## monoclinic Ag<sub>6</sub>ScY<sub>2</sub> in C2/m
r2SCAN meta-GGA results
volume: 20.7 Å³ per atom

## C14 Os<sub>2</sub>Nd
r2SCAN meta-GGA results
volume: 18.7 Å³ per atom

## rhombohedral Zn<sub>4</sub>Au<sub>2</sub>Ag in R-3m
r2SCAN meta-GGA results
volume: 16.6 Å³ per atom

## monoclinic C<sub>14</sub>H<sub>18</sub>N<sub>4</sub> in Pc
r2SCAN+rVV10 results
volume: 8.5 Å³ per atom

## Au2InSn2 in P21/m
r2SCAN meta-GGA results
volume: 23.6 Å³ per atom

## monoclinic Fe<sub>2</sub>Ca<sub>11</sub>N<sub>10</sub> in Cm
r2SCAN meta-GGA results
volume: 17.4 Å³ per atom

## orthorhombic TiLaCaO<sub>4</sub> in Aem2
r2SCAN+U results
volume: 13.5 Å³ per atom

## hexagonal Al<sub>3</sub>CoHf<sub>2</sub> in P6<sub>3</sub>/mmc
r2SCAN meta-GGA results
volume: 16.1 Å³ per atom

## orthorhombic GaPoBr in Pnnm
r2SCAN+rVV10 results
volume: 32.0 Å³ per atom

## monoclinic HgTlRbTe<sub>2</sub> in P2/c
r2SCAN+rVV10 results
volume: 38.0 Å³ per atom

## monoclinic Sn<sub>2</sub>PdAgF<sub>11</sub> in C2/m
r2SCAN meta-GGA results
volume: 15.0 Å³ per atom

## monoclinic Co<sub>2</sub>Ca<sub>2</sub>Ge<sub>2</sub>N in C2/m
r2SCAN meta-GGA results
volume: 16.3 Å³ per atom

## LaPt4Zn in F-43m
r2SCAN meta-GGA results
volume: 18.4 Å³ per atom

## 3R-calcium disilicide
r2SCAN meta-GGA results
volume: 22.4 Å³ per atom
measured: CaSi2 (P-3m1): volume 22.25 Å³/atom (diffraction)

## monoclinic U<sub>2</sub>AcCs<sub>3</sub>Se<sub>6</sub> in C2/m
r2SCAN+rVV10 results
volume: 35.5 Å³ per atom

## trigonal Al<sub>6</sub>Ga<sub>8</sub>Ag in P-3
r2SCAN meta-GGA results
volume: 18.1 Å³ per atom

## monoclinic CoCu<sub>2</sub>F<sub>9</sub> in C2/m
r2SCAN+U results
volume: 13.2 Å³ per atom

## Mg3Au4Ga4 in Immm
r2SCAN meta-GGA results
volume: 18.3 Å³ per atom

## tetragonal IrRhTaMg in I-4m2
r2SCAN meta-GGA results
volume: 15.3 Å³ per atom

## Pd5Cu2 in C2/c
r2SCAN meta-GGA results
volume: 14.1 Å³ per atom

## monoclinic SnRb<sub>2</sub>SbH in P2<sub>1</sub>/m
r2SCAN+rVV10 results
volume: 34.3 Å³ per atom

## monoclinic HoLa<sub>2</sub>Rb<sub>3</sub>Te<sub>6</sub> in C2/m
r2SCAN+rVV10 results
volume: 39.1 Å³ per atom

## hexagonal PtMg<sub>3</sub>Sc<sub>3</sub>Si<sub>2</sub> in P-62m
r2SCAN meta-GGA results
volume: 18.9 Å³ per atom

## K2CdPdO4 in P2/m
r2SCAN meta-GGA results
volume: 14.0 Å³ per atom

## orthorhombic NpMnAgS<sub>4</sub> in Imma
r2SCAN meta-GGA results
volume: 22.0 Å³ per atom

## monoclinic YKRb<sub>2</sub>Br<sub>6</sub> in P2<sub>1</sub>/c
r2SCAN+rVV10 results
volume: 36.5 Å³ per atom

## orthorhombic RhRu<sub>5</sub>Y<sub>6</sub> in Immm
r2SCAN meta-GGA results
volume: 19.6 Å³ per atom

## orthorhombic Ir<sub>5</sub>Nb<sub>2</sub>Ti in Pbam
r2SCAN meta-GGA results
volume: 15.2 Å³ per atom

## orthorhombic Na<sub>2</sub>HBO<sub>2</sub> in Cmcm
r2SCAN meta-GGA results
volume: 11.3 Å³ per atom

## CsAuBr2F in I4/mmm
r2SCAN+rVV10 results
volume: 28.9 Å³ per atom

## tetragonal Sr<sub>2</sub>H<sub>2</sub>IBr in P4mm
r2SCAN+rVV10 results
volume: 23.6 Å³ per atom

## monoclinic Pd<sub>3</sub>SrAs<sub>2</sub> in C2/m
r2SCAN meta-GGA results
volume: 19.1 Å³ per atom